Formula; Symmetry; Case; measured; Functional; Atomic volume [Å3/atom]
La₂ScMoO₆; #14; -; -; r²SCAN; 13.3
DyAuAl; #62; -; -; r²SCAN; 20.6
YCoGa; #62; without spin polarization; -; r²SCAN; 17.4
TaMn; #221; -; -; r²SCAN; 14.1
CrVO4-type GaPO₄; -; -; GaPO4 (P3121): volume 12.60 Å³/atom (173 K, diffraction); r²SCAN; 10.3
SrWO₄; #121; -; -; r²SCAN; 16.2
FeCoP; #62; -; -; PBE; 10.9
Ca₂MoCl₆; #51; -; -; r2SCAN+U+rVV10; 25.7
ReCl₄; #221; -; -; r²SCAN; 21.0
PuOCl; #129; -; volume 18.22 Å³/atom (diffraction); r²SCAN; 18.4
Ti₃HgB₂F₂; #156; -; -; r2SCAN+rVV10; 12.3
Yb₇Au₃; #186; -; volume 30.34 Å³/atom (diffraction); r²SCAN; 28.4
ZrIrBi; #216; -; -; r2SCAN+D4; 22.1
RbFe₂Pd₂As₂; #12; -; -; r²SCAN; 20.1
In₂Po₂Te; #9; -; -; r2SCAN+rVV10; 37.6
WOsSi₃; #107; without spin polarization; -; r²SCAN; 13.2
GdCu₂; #74; -; -; r²SCAN; 17.9
Rb₅I₃BrCl; #107; -; -; r2SCAN+rVV10; 44.6
La₂Zn₆Ge₃; #189; -; volume 19.41 Å³/atom (diffraction); PBE; 19.6
Li₄La₅C₂; #139; -; -; r2SCAN+rVV10; 24.1
LiCN; #59; -; LiCN (Pnma): volume 17.69 Å³/atom (diffraction); r²SCAN; 11.9
CrRh; #194; -; -; r²SCAN; 13.7
Na4PdO3; P-1; -; -; r²SCAN; 14.3
KInO2; R-3m; -; -; PBE; 15.1
Na₃MnO₄; #31; -; -; r2SCAN+U; 14.5
NaMg2NiH5; I4/mcm; -; -; r²SCAN; 9.4
NiMn₂F₆; #3; -; -; r2SCAN+U; 12.2
Mo3As; Pm-3n; -; -; r²SCAN; 15.0
Mg4V4B6O5; R-3m; -; -; PBE; 8.8
alpha-CoI₂; #164; -; -; r2SCAN+rVV10; 30.5
MnIn₂Cl₄; #139; -; -; r2SCAN+U+rVV10; 27.5
CaEu4N3; R3m; -; -; r²SCAN; 22.6